| compound | symmetry | case | functional | remark | result | experiment |
|---|---|---|---|---|---|---|
| C1 N3 Ti2 V2 | No. 65 | uniaxially strained by +3.6% along [001], zero transverse strain | DFT-PBEsol | - | DOS near EF (about ±0.2 eV) 0.516 states/eV per atom; energy relative to the unstrained structure 18.04 meV per atom; σ_uniaxial (tensile > 0) 18.02 GPa | - |
| C5 Os1 Se5 | No. 15 | - | DFT (LDA) | - | effective mass of electrons 1.91 m_0 | - |
| As2 S1 Se2 | No. 12 | pressurized to 0.5 GPa | r²SCAN+D3(BJ) | - | effective mass of electrons 0.16 m_0 | - |
| Bi2S2Te | I4/mmm | - | r²SCAN+D4 | - | DOS near EF (about ±0.2 eV) 0.344 states/eV per atom | - |
| ZnMnAsO | P4/nmm | spins up-up-down-down | WC | - | magnetization M 0.0 μ_B/atom | - |
| MnP-type WP | Pnma | +1.5% uniaxial strain along [010] | DFT-PBEsol | - | cell volume per atom 14 Å³/atom | unstrained WP (Pnma): volume 14.39 Å³/atom (diffraction) |
| C4H8N2Te4 | No. 12 | - | r²SCAN+D3(BJ) | - | DOS near EF (about ±0.4 eV) 0.087 states/eV per atom | - |
| VMnNi2 | I4/mmm | - | DFT-PBEsol | doubtful | compression modulus 213 GPa | - |
| Sc2CF2 | P-3m1 | - | rVV10 | - | C33 57.70 GPa; C44 65.03 GPa; VRH Poisson's ratio 0.207; polycrystalline longitudinal sound velocity 6.590 km s⁻¹; S-wave velocity of the polycrystalline material 4.003 km s⁻¹; ΘD (elastic) 565.6 K | - |
| Ba5 Cd5 Zn1 | No. 38 | +2% biaxial strain parallel to (001) | DFT-r2SCAN | - | a-axis length 11.78 angstrom; lattice parameter b 6.409 angstrom; c lattice constant 10.56 angstrom; D_calc 5.471 g/cm3; ⟨dNN⟩ 3.269 angstrom; shortest bond length from Zn to its first coordination sphere 2.835 angstrom | - |
| Hg1 Mn5 | No. 65 | - | MACE-MPA-0 (machine-learned potential) | - | lowest optical phonon frequency at Γ (imaginary shown as negative) 85.63 cm⁻¹ | - |
| Nb1 O10 Ta3 | No. 8 | -1.6% biaxial strain parallel to (001) | PET-OMat-S+D3(BJ) (machine-learned potential) | - | energy relative to the unstrained structure 9.414 meV per atom; half-trace of the in-plane stress tensor (compression negative) -6.079 GPa | - |
| Ba1 Gd2 Se3 | No. 12 | +1.6% biaxial strain parallel to (100) | DFT-HSE06 | - | calculated band gap 0.0 eV | - |
| Si1 Zr2 | No. 140 | uniaxially strained by +2.4% along [110], zero transverse strain | DFT-HSE06 | - | DOS near EF (about ±0.2 eV) 0.260 states/eV per atom | - |
| Li1 Lu2 Nb1 O6 | No. 14 | - | DFT-PBEsol | doubtful | hole effective mass (harmonic mean over directions) 2.720 m_0 | - |
| Al3 Te2 | No. 166 | - | BEEF-vdW | - | DOS near EF (about ±0.2 eV) 0.316 states/eV per atom | - |
| Ba1 N2 Zr1 | No. 166 | -1.6% biaxial strain parallel to (10-10) | DFT-PBEsol | - | cell volume per atom 15 Å³/atom | - |
| Cr1 La2 P4 Ru3 | No. 115 | - | DFT-PBEsol | - | calculated band gap 0.0 eV | - |
| Cd1 Li2 Si1 | No. 225 | - | DFT-PBEsol | - | C44 54.23 GPa; VRH Poisson's ratio 0.320 | - |
| Ag3 Cu2 La6 Zn1 | No. 107 | in the Y6Cu2ZnAg3 lattice | DFT-HSE06 | - | DOS near EF (about ±0.4 eV) 0.770 states/eV per atom | - |
| Hg1 Li2 Se4 Si1 | No. 40 | - | SCAN+rVV10 | doubtful: it includes the strain energy of another functional's geometry | total-energy difference E − E(ordered I-42m) 6.135 meV per atom | - |
| CsTlIn2Cl4 | P2/m | - | DFT (LDA) | doubtful: it includes the strain energy of another functional's geometry | formation energy from the elements -1.2 eV atom⁻¹ | - |
| Eu1 Hg1 Pb1 | No. 186 | - | PBEsol+U | - | magnetization M 2.4 μ_B/atom | - |
| Ga1 Mn2 N1 Ru1 | No. 123 | - | DFT-PBEsol | - | DOS near EF (about ±0.2 eV) 0.694 states/eV per atom; spin polarization near EF -21.31 %; maximum spin magnetic moment on a single atom 1.359 Bohr magnetons | - |
| Si2 Sn3 | No. 160 | uniaxially strained by +1.6% along [11-20], zero transverse strain | DFT-PBEsol | - | energy relative to the unstrained structure 2.267 meV per atom; σ_uniaxial (tensile > 0) 1.587 GPa | - |
| Al1 Ga1 N7 Sc5 | No. 160 | - | PET-OMat-S (machine-learned potential) | - | lowest optical phonon frequency at Γ (imaginary shown as negative) 67.30 cm⁻¹ | - |
| Al4 As1 Bi1 N2 | No. 156 | pressurized to 10 GPa | MACE-MPA-0 (machine-learned potential) | - | cell volume per atom 15 Å³/atom | - |
| Mg3 O8 Si2 Sn1 | No. 12 | - | DFT-r2SCAN | - | hole effective mass (harmonic mean over directions) 2.409 m_0 | - |
| WMoO6 | R3m | - | DFT-HSE06 | - | calculated band gap 3.3 eV | - |
| chalcopyrite CuGaS2 | No. 122 | uniaxially strained by -0.75% along [100] | DFT (LDA) | - | calculated minimum direct band gap 1.038 eV | unstrained CuGaS2 (I-42d): band gap 2.5 eV (10 K, free-exciton photoluminescence) |
| Ge1 Pb6 Si5 | No. 156 | - | DFT-HSE06 | - | calculated band gap 0.0 eV | - |
| Co1 Pd1 S2 | No. 187 | - | MACE-MPA-0 (machine-learned potential) | - | lowest optical phonon frequency at Γ (imaginary shown as negative) 57.24 cm⁻¹ | - |